Simulation summary

Compound  Space group  System  Theory  Remark  Result  experiment
rhombohedral ordered CdS0.2Te0.8  R3m, #160  -  PBEsol  -  calculated band gap 0.26 eV  -
trigonal SnMoS2Se2  P3m1, #156  biaxially strained by +1.6% in the (0001) plane, cell otherwise fixed  LDA  -  density of states within about 0.2 eV of the Fermi level 0.259 states/eV per atom; energy relative to the unstrained cell 5.582 meV/atom; mean in-plane stress, positive in tension 2.829 GPa  -
tetragonal Ce3HfO8 (cerium hafnium oxide)  P4/mmm, #123  -  r2SCAN  -  density 7.948 g/cm³; mean distance to the nearest neighbour 2.295 Å; lattice constant a 3.763 Å; lattice constant c 10.72 Å; mean distance from the Hf site to its 8 nearest neighbours 2.245 Å  -
cubic perovskite BaPbO3  -  -  LDA  -  volume 15.4 Å³/atom  BaPbO3 (C2/m): volume 15.47 Å³/atom (diffraction)
CsCl-type LaHg  -  -  PBE  -  bulk modulus 50 GPa  -
orthorhombic MgCdZn2O4 (magnesium cadmium zinc oxide)  Imm2, #44  -  HSE06+D3(BJ)  doubtful: the cells may differ in a second way, such as a distortion that only some of them made, so their differences needn't come from the stated change  calculated band gap 1.99 eV  -
MnI2 (manganese iodide)  -  atomically thin sheet  HSE06  -  ionization energy 6.50 eV  -
monoclinic Co2Ni2GeSi3  Pm, #6  (001) in-plane biaxial strain of -1%  vdW-DF  -  volume 12.9 Å³/atom  -
trigonal GaAlNAs  P3m1, #156  lattice fixed to that of GaAlNP  PET-OMAD-S (machine-learned potential)  without LO-TO splitting  highest zone-center phonon frequency 556 cm-1  -
shandite-type Ni3Sn2S2  -  -  PBEsol  -  lattice constant a 5.420 Å; lattice constant c 13.04 Å; density 7.172 g/cm³; mean distance to the nearest neighbour 2.315 Å; shortest distance from Sn to its first shell of neighbours 2.678 Å; longest distance from Sn to its first shell of neighbours 2.852 Å  a = 5.461, c = 13.188 Å, density 6.97 g/cm³ (rhombohedral, calculated from X-ray cell)
orthorhombic NbRuO4 (niobium ruthenium oxide)  Cmmm, #65  biaxially strained by +1% in the (010) plane, cell otherwise fixed  PBE  -  density of states within about 0.2 eV of the Fermi level 0.677 states/eV per atom  -
t-HfO2  -  -  GW (G0W0 from PBE)  -  calculated smallest direct gap 6.333 eV  HfO2 (phase not stated): smallest direct gap 5.9 eV